Calculated properties

[r2SCAN+D3(BJ)] W2Se3S [Cm], sheet, 1 layer (remark: doubtful): ionization potential = 5.59 eV
[r2SCAN+rVV10] 3R-WS2 [R3m], sheet, 3 layers (remark: doubtful): ionization potential = 5.19 eV; vs observed: WS2 (R3m): ionisation energy 5.74 eV (film, 1 layer)
[GGA-PBE] HfZrO4 [P21], (001) surface, 15.8 Å film: ionization potential = 4.54 eV
[GGA-PBE] HfOS (001) [P213], 8.4 Å film: ionization potential = 5.08 eV